tetragonal FeIr₂Zn intermetallic [P4/mmm] by MACE-MPA-0 (machine-learned potential) (remark: not the ground state) -> c44 102.4 GPa, ν (Hill average) 0.330, polycrystalline P-wave velocity 4.683 km s⁻¹, polycrystalline shear wave velocity 2.358 km s⁻¹, elastic-constant Debye temperature TD 327.3 K
rhombohedral Hg4 S1 Se2 Te1 [R3m] by Stillinger-Weber (force field) -> c44 16.49 GPa, ν (Hill average) 0.348, polycrystalline P-wave velocity 3.013 km s⁻¹, polycrystalline shear wave velocity 1.454 km s⁻¹, elastic-constant Debye temperature TD 159.2 K
MgZn7S8 [I-42m] by PET-OMat-S+D3(BJ) (machine-learned potential) -> c44 42.89 GPa, ν (Hill average) 0.317, polycrystalline P-wave velocity 5.436 km s⁻¹, polycrystalline shear wave velocity 2.815 km s⁻¹, elastic-constant Debye temperature TD 346.8 K
rhombohedral O8 Pb1 Rb2 Se2 [R3̄m] by SevenNet-l3i5 (machine-learned potential) -> c44 14.34 GPa, ν (Hill average) 0.321, polycrystalline P-wave velocity 3.219 km s⁻¹, polycrystalline shear wave velocity 1.652 km s⁻¹, elastic-constant Debye temperature TD 212.7 K
HfTiFe3Sb2 [R3m] by MACE-MPA-0 (machine-learned potential) -> c44 83.41 GPa, ν (Hill average) 0.304, polycrystalline P-wave velocity 5.399 km s⁻¹, polycrystalline shear wave velocity 2.865 km s⁻¹, elastic-constant Debye temperature TD 381.3 K
AuAg4Zn4 [I4/mmm] by MACE-MPA-0 (machine-learned potential) (remark: doubtful: it relaxed to a cell whose proportions differ from the given one's by over 8%) -> c44 46.35 GPa, ν (Hill average) 0.403, polycrystalline P-wave velocity 3.336 km s⁻¹, polycrystalline shear wave velocity 1.347 km s⁻¹, elastic-constant Debye temperature TD 178.8 K
ZrCoNi6 [P4/mmm] by EAM (force field) -> c44 103.2 GPa, ν (Hill average) 0.325, polycrystalline P-wave velocity 5.302 km s⁻¹, polycrystalline shear wave velocity 2.699 km s⁻¹, elastic-constant Debye temperature TD 395.6 K
rhombohedral Ge7 Si6 Sn3 [R3m] by MACE-MPA-0 (machine-learned potential) -> c44 29.09 GPa, ν (Hill average) 0.296, hardness (Vickers, empirical estimate) 4.937 GPa, polycrystalline P-wave velocity 5.048 km s⁻¹, polycrystalline shear wave velocity 2.719 km s⁻¹, elastic-constant Debye temperature TD 312.2 K
BaPbTeO6 [P312] by MACE-MPA-0 (machine-learned potential) -> c44 25.03 GPa, ν (Hill average) 0.317, polycrystalline P-wave velocity 4.373 km s⁻¹, polycrystalline shear wave velocity 2.263 km s⁻¹, elastic-constant Debye temperature TD 290.8 K
rhombohedral Ti₃V₂ intermetallic [R3̄m] by MACE-MPA-0 (machine-learned potential) -> c44 28.76 GPa, ν (Hill average) 0.359, polycrystalline P-wave velocity 5.250 km s⁻¹, polycrystalline shear wave velocity 2.464 km s⁻¹, elastic-constant Debye temperature TD 332.5 K [expt.: Ti3V2 (alloy, Im-3m): Debye temperature 258.5 K (calorimetric, low-temperature normal-state C/T against T^2)]
trigonal MgCd₃Zn₂S₆ (magnesium cadmium zinc sulfide) [P3m1], fixed MgCd₃Zn₂Se₆ cell by PET-OMAD-S+D3(BJ) (machine-learned potential) -> c44 19.31 GPa, ν (Hill average) 0.253, polycrystalline P-wave velocity 4.144 km s⁻¹, polycrystalline shear wave velocity 2.382 km s⁻¹, elastic-constant Debye temperature TD 269.3 K
cubic LiHfRhGe (lithium hafnium rhodium germanide) [F4̄3m] by r2SCAN -> c44 103.6 GPa, ν (Hill average) 0.301, polycrystalline P-wave velocity 4.944 km s⁻¹, polycrystalline shear wave velocity 2.635 km s⁻¹, elastic-constant Debye temperature TD 356.1 K
cubic PdIn intermetallic [Pm3̄m] by r2SCAN -> c44 55.52 GPa, ν (Hill average) 0.382, polycrystalline P-wave velocity 4.103 km s⁻¹, polycrystalline shear wave velocity 1.795 km s⁻¹, elastic-constant Debye temperature TD 232.8 K
CrBiO3 [Pm-3m] by PBEsol (remark: not the ground state) -> c44 66.66 GPa, maximum atom-resolved spin moment 2.286 μ_B, ν (Hill average) 0.315, polycrystalline P-wave velocity 5.924 km s⁻¹, polycrystalline shear wave velocity 3.079 km s⁻¹, elastic-constant Debye temperature TD 457.2 K [expt.: CrBiO3 (C2/c): ordered moment 2.55 μB (for Cr, by neutron diffraction)]
rhombohedral Hg1 S3 Te1 Zn3 [R3m] by PET-OMat-S (machine-learned potential) -> c44 18.74 GPa, ν (Hill average) 0.330, polycrystalline P-wave velocity 3.873 km s⁻¹, polycrystalline shear wave velocity 1.949 km s⁻¹, elastic-constant Debye temperature TD 226.7 K
trigonal LaGaN₂ (lanthanum gallium nitride) [P3₁21] by MACE-MPA-0 (machine-learned potential) -> c44 47.58 GPa, ν (Hill average) 0.315, polycrystalline P-wave velocity 5.268 km s⁻¹, polycrystalline shear wave velocity 2.736 km s⁻¹, elastic-constant Debye temperature TD 365.9 K
hexagonal Sc₃CoGa intermetallic [P6₃/mmc] by MACE-MPA-0 (machine-learned potential) -> c44 48.99 GPa, ν (Hill average) 0.268, polycrystalline P-wave velocity 5.359 km s⁻¹, polycrystalline shear wave velocity 3.017 km s⁻¹, elastic-constant Debye temperature TD 371.0 K
trigonal Ba₃PbSn₂O₉ (barium lead tin oxide) [P3̄m1] by MACE-MPA-0 (machine-learned potential) -> c44 75.75 GPa, ν (Hill average) 0.256, polycrystalline P-wave velocity 5.510 km s⁻¹, polycrystalline shear wave velocity 3.155 km s⁻¹, elastic-constant Debye temperature TD 420.9 K
La3Co7Pd2 [R-3m] by PET-OMat-S (machine-learned potential) -> c44 15.67 GPa, ν (Hill average) 0.397, polycrystalline P-wave velocity 3.835 km s⁻¹, polycrystalline shear wave velocity 1.584 km s⁻¹, elastic-constant Debye temperature TD 210.1 K
rhombohedral As1 Ga3 In2 Sb4 [R3m] by PET-OMat-S (machine-learned potential) -> c44 20.74 GPa, ν (Hill average) 0.264, hardness (Vickers, empirical estimate) 3.532 GPa, polycrystalline P-wave velocity 3.699 km s⁻¹, polycrystalline shear wave velocity 2.096 km s⁻¹, elastic-constant Debye temperature TD 220.4 K
Ta5V4Co [P4/mmm] by PET-OMat-S (machine-learned potential) -> c44 32.95 GPa, ν (Hill average) 0.401, polycrystalline P-wave velocity 4.318 km s⁻¹, polycrystalline shear wave velocity 1.757 km s⁻¹, elastic-constant Debye temperature TD 237.3 K
rhombohedral Mg₃VRh₄ intermetallic [R3̄m] by SevenNet-0 (machine-learned potential) -> c44 38.81 GPa, ν (Hill average) 0.369, polycrystalline P-wave velocity 5.516 km s⁻¹, polycrystalline shear wave velocity 2.514 km s⁻¹, elastic-constant Debye temperature TD 343.5 K
tetragonal CuTi₄Al₅ intermetallic [P4/mmm] by PET-MAD-S 1.6 (machine-learned potential) -> c44 110.2 GPa, ν (Hill average) 0.250, polycrystalline P-wave velocity 7.020 km s⁻¹, polycrystalline shear wave velocity 4.053 km s⁻¹, elastic-constant Debye temperature TD 538.5 K
tetragonal GaSnBi intermetallic [I4mm] by PET-OMAD-S (machine-learned potential) -> c44 11.47 GPa, ν (Hill average) 0.436, polycrystalline P-wave velocity 2.688 km s⁻¹, polycrystalline shear wave velocity 0.904 km s⁻¹, elastic-constant Debye temperature TD 104.8 K
rhombohedral AuAgPd₂In intermetallic [R3m] by MACE-MPA-0 (machine-learned potential) -> c44 28.09 GPa, ν (Hill average) 0.389, polycrystalline P-wave velocity 3.358 km s⁻¹, polycrystalline shear wave velocity 1.433 km s⁻¹, elastic-constant Debye temperature TD 184.6 K
LaNiSnGe2 [I4mm] by SevenNet-l3i5 (machine-learned potential) -> c44 14.83 GPa, ν (Hill average) 0.388, polycrystalline P-wave velocity 3.919 km s⁻¹, polycrystalline shear wave velocity 1.674 km s⁻¹, elastic-constant Debye temperature TD 203.8 K
wurtzite CdS [P63mc] by PET-OMat-S (machine-learned potential) -> c44 15.57 GPa, ν (Hill average) 0.352, polycrystalline P-wave velocity 4.080 km s⁻¹, polycrystalline shear wave velocity 1.951 km s⁻¹, elastic-constant Debye temperature TD 220.0 K [expt.: C44 15 GPa, Poisson's ratio 0.364 (isotropic average of measured elastic constants), longitudinal speed of sound 4.24 km/s (wurtzite), transverse speed of sound 1.79 km/s, Debye temperature 219 K]
tetragonal La₂MnCo₃As₄ (lanthanum manganese cobalt arsenide) [P4̄m2] by SevenNet-0 (machine-learned potential) -> c44 38.49 GPa, ν (Hill average) 0.347, polycrystalline P-wave velocity 4.388 km s⁻¹, polycrystalline shear wave velocity 2.124 km s⁻¹, elastic-constant Debye temperature TD 274.9 K
tetragonal Zr₂TaMn₃ intermetallic [P4/mmm] by MACE-MPA-0 (machine-learned potential) -> c44 62.55 GPa, ν (Hill average) 0.292, polycrystalline P-wave velocity 5.240 km s⁻¹, polycrystalline shear wave velocity 2.842 km s⁻¹, elastic-constant Debye temperature TD 377.4 K
rhombohedral Ag₂HfCl₆ (silver hafnium chloride) [R3̄] by PET-MAD-S 1.6+D3(BJ) (machine-learned potential) -> c44 7.37 GPa, ν (Hill average) 0.341, polycrystalline P-wave velocity 2.579 km s⁻¹, polycrystalline shear wave velocity 1.268 km s⁻¹, elastic-constant Debye temperature TD 146.5 K
tetragonal Be2 S1 Se4 Zn3 [I4̄m2] by PET-MAD-S 1.6 (machine-learned potential) -> c44 51.63 GPa, ν (Hill average) 0.260, polycrystalline P-wave velocity 5.086 km s⁻¹, polycrystalline shear wave velocity 2.899 km s⁻¹, elastic-constant Debye temperature TD 354.7 K
trigonal PtNi₃Cu₂ intermetallic [P3̄m1] by PET-OMat-S (machine-learned potential) -> c44 60.34 GPa, ν (Hill average) 0.318, polycrystalline P-wave velocity 4.975 km s⁻¹, polycrystalline shear wave velocity 2.571 km s⁻¹, elastic-constant Debye temperature TD 374.6 K